Computed values

crystal & symmetry & case & functional & calculated electronic band gap [eV] & observed \\
\hline
B11 TiCu & - & external pressure of 6 GPa & PBEsol & 0.00 & - \\
KCsClI & P4/mmm, No. 123 & external pressure of 0.5 GPa & PBEsol & 3.96 & - \\
Ga2AlN3 & P3m1, No. 156 & - & HSE06 & 3.66 & Ga2AlN3 (alloy, P63mc): band gap 4.09 eV (film, photoluminescence peak) \\
ordered NbAs0.5P0.5 & Imm2, No. 44 & - & RPBE & 0.00 & - \\
Hf2NbTa2C5 & Imm2, No. 44 & under +2.25% shear between [100] and [001] & PBE & 0.00 & - \\
Ba2YTaF12 & C222 & -1% uniaxial strain along [010] & AM05 & 4.82 & - \\
Li3VO4 & Pmn21 & +1.6% uniaxial strain along [010], other dimensions held & PBE & 3.90 & unstrained Li3VO4 (Pmn21): optical gap 3.87 eV (single crystal, UV-visible transmission edge) \\
ordered Na0.75Li0.25Cl & P-43m, No. 215 & - & LDA & 4.84 & - \\